Calculated properties

| Formula | Space group | System | experiment | Theory | Remark | V/N [Å^3/atom] |
|---|---|---|---|---|---|---|
| SnO2 | P3221 | - | SnO2 (P42/mnm): volume 11.92 Å³/atom (diffraction) | GGA-PBE | - | 18 |
| Sr2PtSeO6 | I4/m | - | - | GGA-PBE | - | 13 |
| In2AlAs2Sb | P3m1 | - | - | GGA-PBEsol | - | 28 |
| LaFe3B4O12 | R32 | - | volume 10.09 Å³/atom (diffraction) | GGA-PBEsol | not the ground state | 10 |
| TiRuIrAl | P4mm | at 3 GPa | - | LDA | - | 13 |
| Cd4S3Se | Cm | - | - | Stillinger-Weber (force field) | - | 26 |
| ferroelectric lithium niobate | R3c | - | volume 10.61 Å³/atom (293 K, diffraction) | GGA-PBE | - | 11 |
| graphite (carbon) | P63/mmc | +1% isotropic strain within the (0001) plane | unstrained C (P63/mmc): volume 8.82 Å³/atom (diffraction) | optB88-vdW | - | 9 |
| Zn2STe | P63mc | - | - | PBEsol+D3(BJ) | - | 23 |
| Mg2Hg2SeTe3 | Cm | - | - | PET-OMAD-S (machine-learned potential) | - | 32 |
| Cs4F2ICl | P4/m | - | - | SevenNet-l3i5 (machine-learned potential) | - | 39 |
| SnSi3Ge4 | Cm | -0.75% isotropic strain within the (100) plane | - | PET-OMat-S (machine-learned potential) | - | 23 |